ordered Hg₀.₅Cd₀.₅Se (R3m, no. 160) | vdW-DF2 | calculated VBM–CBM gap 0.00 eV
zircon ScVO₄ | HSE | calculated VBM–CBM gap 4.17 eV; vs measured: optical gap = 3.49 eV (77 K, lowest band of the luminescence excitation spectrum)
CaMnSi₂O₆ (R3̄, no. 148), ε_[112̄0] = -2%, uniaxial | r2SCAN+rVV10 | calculated VBM–CBM gap 1.55 eV
MoSe₃ (Imma, no. 74) | r²SCAN | calculated VBM–CBM gap 0.00 eV
Sr₂ZnPBi (P2₁/m, no. 11) | HSE | calculated VBM–CBM gap 0.85 eV
NaLi₂Nb₃O₆ (Cm, no. 8) | DD-RSH-CAM | calculated VBM–CBM gap 2.62 eV
ordered Ga₀.₄Al₀.₆N (R3m, no. 160) | HSE | calculated VBM–CBM gap 4.00 eV; vs measured: Ga0.4Al0.6N (alloy, wurtzite, P63mc): band gap = 4.72 eV (film, 295 K, optical transmission)
Na4CaSb2 (R-3m) | HSE | calculated VBM–CBM gap 1.32 eV
Pb5SnSe3Te3 (P3m1) | HSE | calculated VBM–CBM gap 0.77 eV
Pt2Ge2TeS (P21), at 20 GPa | HSE | calculated VBM–CBM gap 0.98 eV
Li₂NbBiO₆ (R3̄, no. 148) | r2SCANh | calculated VBM–CBM gap 2.78 eV
In₃Al₃Sb₂As₄ (P3m1, no. 156), pressure: 1 GPa | HSE | calculated VBM–CBM gap 0.92 eV
AgAl₂S₃I (Cm, no. 8) | DFT-LDA | calculated VBM–CBM gap 1.60 eV
SrAl₂As₂ (P6₃/mmc, no. 194) | GGA-PBEsol (remark: doubtful: the gap is so narrow that the bands may be crossed or inverted) | calculated VBM–CBM gap 0.08 eV
ZrTe (P6̄m2, no. 187) | HISS | calculated VBM–CBM gap 0.00 eV
ZrWSe₂Te₂ (P3m1, no. 156) | HSE | calculated VBM–CBM gap 0.00 eV
LuScO₂S (P4mm, no. 99) | TPSSh | calculated VBM–CBM gap 4.00 eV
MgCdSSe (P3m1), at 6 GPa | GW (G₀W₀@PBE) | calculated VBM–CBM gap 3.21 eV
BaAlGaTe4 (P-42m) | Hartree-Fock | calculated VBM–CBM gap 6.83 eV
Co₂PdPt₅ (I4/mmm, no. 139), under uniaxial strain of +2.4% in the [001] direction, other dimensions fixed | HISS | calculated VBM–CBM gap 0.00 eV
COS (R3m), at 1.5 GPa | r2SCANh | calculated VBM–CBM gap 5.73 eV
Mg₄P₆N₁₂S (I4̄3m, no. 217) | GGA-PBEsol | calculated VBM–CBM gap 4.82 eV
Sn₃P₄ (P4̄3m, no. 215) | GW (G₀W₀@HSE06) | calculated VBM–CBM gap 1.64 eV
BaMg₄Ge₃ (P4/mmm, no. 123) | HSE | calculated VBM–CBM gap 0.00 eV
ordered In₁.₅Ga₀.₅O₃ (R3, no. 146) | HISS | calculated VBM–CBM gap 4.05 eV
RbCdIrBr₄Cl₂ (C2, no. 5), +2.4% (100) biaxial strain | rSCAN | calculated VBM–CBM gap 2.19 eV
Pb₅SnS₆ (P3̄m1, no. 164) | optB88-vdW | calculated VBM–CBM gap 0.29 eV
Sr₄HfPbO₈ (P2/m, no. 10) | HSE | calculated VBM–CBM gap 3.45 eV
AgBi₂AsS₂ (I4̄m2, no. 119), pressure: 1 GPa | GGA-PBEsol | calculated VBM–CBM gap 0.00 eV
Pt3Cu2 (R-3m), at 4 GPa | HSE | calculated VBM–CBM gap 0.00 eV
SrPbBr₂Cl₂ (P4̄m2, no. 115) | HSE | calculated VBM–CBM gap 3.79 eV
CuCd₂InSe₄ (Cm, no. 8), -1% (010) biaxial strain | SOGGA11-X | calculated VBM–CBM gap 2.45 eV; vs measured: unstrained CuCd2InSe4 (alloy, F-43m): band gap = 1.05 eV